{"compound": "strontium lanthanum aluminum sulfide SrLaAlS4", "space_group": "P2_1/m", "method": "r2SCAN", "computed energy band gap [eV]": 2.16}
{"compound": "intermetallic La5ScIn6", "space_group": "Immm", "method": "r2SCAN", "computed energy band gap [eV]": 0.00}
{"compound": "Ba2HfTiN4", "space_group": "P4mm", "method": "HSE06", "computed energy band gap [eV]": 1.95}
{"compound": "rubidium thallium neptunium fluoride RbTlNpF6", "space_group": "P-31c", "method": "r2SCAN+U", "computed energy band gap [eV]": 2.89}
{"compound": "zirconium tin sulfide Zr3SnS", "space_group": "Pnma", "method": "r2SCAN", "computed energy band gap [eV]": 0.00}
{"compound": "cesium yttrium neptunium selenide Cs4Y3NpSe8", "space_group": "R-3m", "method": "HSE06", "computed energy band gap [eV]": 1.75}
{"compound": "Li2NaSbCl6", "space_group": "R3", "method": "HSE06", "computed energy band gap [eV]": 4.39}
{"compound": "barium lutetium selenide BaLu2Se4", "space_group": "Pnma", "method": "HSE06", "computed energy band gap [eV]": 2.08}
{"compound": "AmNa2IO6", "space_group": "R-3", "method": "r2SCAN", "computed energy band gap [eV]": 0.38}
{"compound": "Ta6CrC3S6", "space_group": "C2/m", "method": "HSE06", "computed energy band gap [eV]": 0.00}
{"compound": "rubidium selenide Rb2Se", "space_group": "Pnma", "method": "HSE06", "computed energy band gap [eV]": 2.74}
{"compound": "AgCuF3", "space_group": "I4/mmm", "method": "HSE06", "computed energy band gap [eV]": 2.73}
{"compound": "RnF4", "space_group": "P2_1/c", "method": "HSE06", "computed energy band gap [eV]": 4.40}
{"compound": "C18H14Cl4N2O6", "space_group": "P-1", "method": "r2SCAN+rVV10", "computed energy band gap [eV]": 2.28}
{"compound": "orthorhombic Ba2P2O7", "method": "HSE06", "computed energy band gap [eV]": 6.97}
{"compound": "cerium tin bromide Ce2SnBr8", "space_group": "C2/m", "method": "HSE06", "computed energy band gap [eV]": 3.15}
{"compound": "cesium barium bismuth oxide CsBa2BiO5", "space_group": "Immm", "method": "HSE06", "computed energy band gap [eV]": 2.81}
{"compound": "Y4Ti3SnO14", "space_group": "R-3m", "method": "HSE06", "computed energy band gap [eV]": 4.77}
{"compound": "potassium rhenium oxide K5ReO6", "space_group": "C2/m", "method": "HSE06", "computed energy band gap [eV]": 3.82}
{"compound": "lanthanum yttrium telluride La3YTe6", "space_group": "Pnnm", "method": "HSE06", "computed energy band gap [eV]": 0.49}
{"compound": "CaSr2SbO6", "space_group": "C2/m", "method": "HSE06", "computed energy band gap [eV]": 0.29}
{"compound": "AuGeSe", "space_group": "Pca2_1", "method": "HSE06", "computed energy band gap [eV]": 0.00}
{"compound": "CaAsP", "space_group": "C2", "method": "HSE06", "computed energy band gap [eV]": 0.99}
{"compound": "SbF3", "space_group": "Pnma", "method": "HSE06", "computed energy band gap [eV]": 6.29, "measured": "SbF3 (Ama2): optical gap 4.3 eV (UV-vis-NIR absorption edge)"}
{"compound": "copper aluminum titanium sulfide CuAlTiS4", "space_group": "Imma", "method": "HSE06", "computed energy band gap [eV]": 0.33}
{"compound": "strontium calcium oxide SrCa5O6", "space_group": "C2/m", "method": "HSE06", "computed energy band gap [eV]": 5.19}
{"compound": "copper zinc chromium selenide CuZnCr4Se8", "space_group": "F-43m", "method": "HSE06", "computed energy band gap [eV]": 0.00}
{"compound": "trigonal silver fulminate (AgCNO)", "method": "HSE06", "computed energy band gap [eV]": 4.29}
{"compound": "TeSO4", "space_group": "Ima2", "method": "GW (G0W0 from r2SCAN)", "computed energy band gap [eV]": 5.15}
{"compound": "Al2SiTe", "space_group": "I-42d", "method": "GW (G0W0 from r2SCAN)", "computed energy band gap [eV]": 1.82}
{"compound": "silver gold antimonide Ag4AuSb", "space_group": "Pm", "method": "HSE06", "computed energy band gap [eV]": 0.00}
{"compound": "Ba6RuAu", "space_group": "R-3", "method": "r2SCAN", "computed energy band gap [eV]": 0.00}